Computed values

In2Ga5P3As4 (R3m) / PET-OMAD-S (machine-learned potential) / volume 23.1 Å³ per atom
rhombohedral graphite (C), (0001) plane strained biaxially by -0.8% / rev-vdW-DF2 / volume 8.6 Å³ per atom [measured: unstrained C (R-3m): volume 8.74 Å³/atom (diffraction)]
Cs4Mg2SnSi (Amm2) / DFT (r2SCAN) / volume 45.3 Å³ per atom
Ti3Zn (Pm-3n) / vdW-DF-C09 / volume 15.5 Å³ per atom
ZrVSi2O7 (C2) / CHGNet 0.3.0 (machine-learned potential) / volume 12.2 Å³ per atom
CdPbSTe (Pmm2) / DFT (r2SCAN) / volume 30.3 Å³ per atom
MgScNO (P4/mmm) / DFT (LDA) / volume 10.2 Å³ per atom
La2CdCu (Amm2) / r²SCAN+D3(BJ)-ATM+SOC / volume 27.2 Å³ per atom
TiZn2Si (P4/mmm) / AM05 / volume 13.8 Å³ per atom
Zn3Al (C2/m), (010) plane strained biaxially by -1% / r²SCAN+D4 (remark: doubtful: the k-mesh, or the interpolation on it, may be too coarse) / volume 14.6 Å³ per atom
In3AlN2As2 (R3m) / hybrid DFT (HSE06) / volume 20.1 Å³ per atom
PbRuTeO6 (P312) / DFT-PBEsol / volume 14.1 Å³ per atom
Ti2Se (P63/mmc) / hybrid DFT (HSE06) / volume 17.2 Å³ per atom [measured: Ti2Se (Pnnm): volume 16.46 Å³/atom (diffraction)]
TaNbAsP (Pc), (010) plane strained biaxially by +1% / SOGGA / volume 16.4 Å³ per atom
RuPt2Cd (P4/mmm) / DFT (r2SCAN) / volume 15.7 Å³ per atom
Mg2SeS (P-4m2), superlattice, 2/2 stacking / PET-OMat-S (machine-learned potential) / volume 25.0 Å³ per atom
InPdCu2Sn8 (I4/mmm) / r²SCAN+rVV10 / volume 23.9 Å³ per atom
Ga3NAs2 (P3m1) / mBEEF / volume 19.0 Å³ per atom
MgPb3SeTe3 (R3m) / DFT (r2SCAN) / volume 40.2 Å³ per atom
HgNi (Pm-3m), (001) plane strained biaxially by -0.75% / PET-MAD-S 1.6 (machine-learned potential) / volume 15.1 Å³ per atom [measured: unstrained HgNi (P4/mmm): volume 13.99 Å³/atom (diffraction)]
W2Ge3 (I4/mmm) / PET-OMat-S (machine-learned potential) / volume 15.5 Å³ per atom
Ca2Bi3 (C2/m) / hybrid DFT (HSE06) / volume 32.4 Å³ per atom
CaNi2PdZn2 (P-3m1) / MACE-MPA-0 (machine-learned potential) / volume 16.5 Å³ per atom
Be2TeO (Cmmm) / DFT (LDA) / volume 13.7 Å³ per atom
CdBe3S3Se (Pmm2) / DFT (LDA) / volume 16.6 Å³ per atom
chalcopyrite AgInTe2, uniaxial [110] strain of +0.75% / PBEsol+D3(BJ) / volume 31.9 Å³ per atom [measured: unstrained AgInTe2 (I-42d): volume 33.02 Å³/atom (diffraction)]
TaS4 (P4/mcc) / DFT-PBEsol / volume 18.3 Å³ per atom
HfZr3S8 (Pm) / PET-MAD-S 1.6+D3(BJ) (machine-learned potential) / volume 22.9 Å³ per atom
SrNiTeO6 (P312) / r²SCAN+rVV10 / volume 13.0 Å³ per atom
In5AlN6 (P3m1) / DFT-PBEsol / volume 14.6 Å³ per atom
Ba2Nb2Se2OF2 (I4/mmm) / DFT (r2SCAN) / volume 19.6 Å³ per atom
InB2AsSb2 (P3m1) / r²SCAN+SOC / volume 21.6 Å³ per atom